Simulation summary

| compound | space group | case | method | remark | result | measured |
|---|---|---|---|---|---|---|
| tetragonal Mg$_2$CuGaSe$_4$ | I$\bar{4}$2m, tetragonal | +1.6% strain applied along the [110] axis | rSCAN | - | calculated band-gap energy 1.4 eV | - |
| trigonal ZrSiC$_2$ | P3m1, trigonal | - | r²SCAN | doubtful | CBM effective mass 0.26 m_e | - |
| rhombohedral Na$_3$HgF$_6$ | R3, rhombohedral | - | PET-MAD-S 1.6 (machine-learned potential) | without LO-TO splitting | top zone-centre optical mode 434 cm^-1 | - |
| hexagonal InCl | P6$_3$/mmc, hexagonal | - | HSE | - | V/N 41 Å3/atom | InCl (P213): volume 29.56 Å³/atom (diffraction) |
| tetragonal BeMgCd$_2$Se$_4$ | P$\bar{4}$2m, tetragonal | - | AM05 | - | V/N 25 Å3/atom | - |
| monoclinic InGaSSe | Pm, monoclinic | - | PBEsol+D3(BJ) | doubtful: it includes the strain energy of another functional's geometry | formation energy -0.5 eV per atom | - |
| HfTi3Rh4As4 | P-43m | - | SOGGA11 | - | formation energy -1.1 eV per atom | - |
| Hf3PtS3Se5 | P3m1 | +1% biaxial strain in the (0001) plane | rVV10 | - | strain energy E$_s$ 2.165 meV per atom; average in-plane stress (tensile positive) 1.440 GPa | - |
| LaGaOS2 | Pca21 | - | r²SCAN+D3(BJ)-ATM | - | calculated band-gap energy 2.9 eV | LaGaOS2 (Pbcm): band gap 3.0 eV (diffuse reflectance) |
| rhombohedral Ag$_3$WO$_3$F$_3$ | R3, rhombohedral | - | Hartree-Fock | doubtful: it relaxed to a cell whose proportions differ from the given one's by over 8% | V/N 16 Å3/atom | - |
| monoclinic MoCu$_2$ | C2/c, monoclinic | - | EAM (force field) | without LO-TO splitting | top zone-centre optical mode 260 cm^-1 | - |
| tetragonal Zn$_3$Y$_2$Mn | P4/mmm, tetragonal | - | GGA-PBEsol | - | total magnetic moment per atom 0.5 μB per atom | - |
| rhombohedral MoV$_2$S$_6$ | R$\bar{3}$, rhombohedral | +0.8% strain applied along the [11$\bar{2}$0] axis | LDA | - | calculated band-gap energy 0.0 eV | - |
| tetragonal LaMnRuP$_2$ | I$\bar{4}$m2, tetragonal | - | LDA | - | V/N 16 Å3/atom | - |
| monoclinic Hf$_2$VCN$_2$ | Cm, monoclinic | - | PET-OMat-S (machine-learned potential) | - | formation energy -1.0 eV per atom | - |
| PbSn3Se3S | Amm2 | - | SOGGA11 | - | V/N 26 Å3/atom | - |
| tetragonal Cd$_2$ZnSe$_2$Te | I$\bar{4}$m2, tetragonal | - | Stillinger-Weber (force field) | - | max. Γ phonon freq. (computed cell) 302.9 cm^-1 | - |
| cubic MgPtCuIn | F$\bar{4}$3m, cubic | - | PET-OMAD-S (machine-learned potential) | - | G$_H$ 26.19 GPa; E$_{VRH}$ 73.00 GPa; C$_{11}$ 120.2 GPa; C$_{12}$ 111.4 GPa; C$_{44}$ 67.56 GPa; VRH Poisson's ratio 0.394 | - |
| InAl3P3As | Pmm2 | - | LDA (VWN) | - | calculated band-gap energy 1.3 eV | - |
| trigonal Ba$_3$PbSn$_2$O$_9$ | P$\bar{3}$m1, trigonal | - | GGA-PBEsol | - | lowest zone-center optical phonon frequency (negative if imaginary) -64.80 cm^-1 | - |
| orthorhombic CuIr$_3$ | Cmmm, orthorhombic | -1.2% strain applied along the [100] axis | GGA-PBEsol | - | a-axis lattice constant 5.250 Å; lattice parameter b 7.707 Å; lattice constant c 2.673 Å; mass density 19.66 g cm⁻³; mean nearest-neighbor separation 2.625 Å; smallest first-neighbour distance of copper 2.625 Å | - |
| AlPS4 | I-4 | - | r²SCAN | - | formation energy -0.7 eV per atom | - |
| trigonal Mo$_2$W$_7$ | P$\bar{3}$m1, trigonal | fixed Ti$_2$W$_7$ cell | r²SCAN | - | resistivity ρ at 300 K 6 μΩ·cm | - |
| orthorhombic InGa$_3$NP$_2$As | Pmm2, orthorhombic | ε$_{biax}$ = +3% in the (001) plane | MACE-MPA-0 (machine-learned potential) | - | V/N 21 Å3/atom | - |
| tetragonal LiCu$_2$AsS$_4$ | I$\bar{4}$2m, tetragonal | - | r²SCAN | without LO-TO splitting | top zone-centre optical mode 371 cm^-1 | - |
| cubic PbSiO$_3$ | Pm$\bar{3}$m, cubic | ε$_{biax}$ = -4.5% in the (001) plane | r²SCAN | - | mass density 9.499 g cm⁻³; mean nearest-neighbor separation 1.958 Å; smallest first-neighbour distance of silicon 1.772 Å; longest Si bond length in the first coordination shell 1.972 Å; ε$_⊥$ (normal to the (001) plane) 6.312 % | unstrained PbSiO3 (alamosite, monoclinic, P2/c): density 6.49 g/cm³ |
| orthorhombic Nb$_6$Mo$_3$W | Amm2, orthorhombic | - | r²SCAN | - | N(E) within ~0.4 eV of E$_F$ 0.844 states/eV per atom; max. Γ phonon freq. (computed cell) 241.7 cm^-1; formation energy referenced to the I4/mmm phases of Nb$_3$Mo$_2$ and Nb$_3$W$_2$ 0.464 meV per atom | - |
| rock-salt InSe | Fm-3m | - | TPSS | - | V/N 26 Å3/atom | - |
| MoRh3Al2 | P4/mmm | - | PET-OMat-S (machine-learned potential) | - | compression modulus 214 GPa | - |
| Ac4N2Se3 | C2/m | - | r²SCAN | - | direction-averaged n(0) 2.439 | - |
| LaAuPd2 | R3m | - | SevenNet-0 (machine-learned potential) | - | G$_H$ 16.05 GPa; E$_{VRH}$ 45.16 GPa; C$_{11}$ 132.7 GPa; C$_{12}$ 89.33 GPa; C$_{13}$ 61.36 GPa; C$_{33}$ 81.60 GPa | - |
| CaZrCu2 | P4/mmm | - | optB88-vdW | doubtful | average Fermi velocity 2.912 10⁵ m/s | - |